DFT results

According to HSE03, Na<sub>3</sub>AsSe<sub>3</sub> in No. 198 (ε<sub>biax</sub> = +2.4% in the (001) plane, all other strains zero) (remark: doubtful: the k-points may have missed a band edge, or a crossing of bands) has a calculated lowest direct band-gap energy E<sub>dir</sub> of 2.779 eV. At the TPSS level, SiTeO<sub>4</sub> in No. 65 shows a calculated lowest direct band-gap energy E<sub>dir</sub> of 0.832 eV. According to PBE0@PBE, Sr<sub>2</sub>ZrSnO<sub>6</sub> in No. 123 (3 GPa) has a calculated lowest direct band-gap energy E<sub>dir</sub> of 5.338 eV. At the DFT-HSE06 level, Li<sub>3</sub>Cu<sub>5</sub>O<sub>4</sub> in No. 5 (keeping the In<sub>3</sub>Cu<sub>5</sub>O<sub>4</sub> lattice) (remark: doubtful: a control may not isolate what it is meant to, or may not be quite as described) shows a calculated lowest direct band-gap energy E<sub>dir</sub> of 2.792 eV. According to PW91, WSSe in P-6m2 has a calculated lowest direct band-gap energy E<sub>dir</sub> of 0.963 eV. In experiments on WSSe (alloy, P63/mmc), the optical gap is 1.77 eV (1 layer, micro-photoluminescence peak). At the PBE0@PBE level, aluminium antimonate in No. 154 shows a calculated lowest direct band-gap energy E<sub>dir</sub> of 5.318 eV. According to HSE06@PBE, zinc orthosilicate phase II (-0.75% isotropic strain within the (001) plane) has a calculated lowest direct band-gap energy E<sub>dir</sub> of 4.773 eV. As measured, unstrained Zn2SiO4 (willemite, R-3) has a band gap of 5.4 eV. According to DFT-PBE, tetragonal SrZrO3 in I4/mcm has a calculated lowest direct band-gap energy E<sub>dir</sub> of 3.707 eV.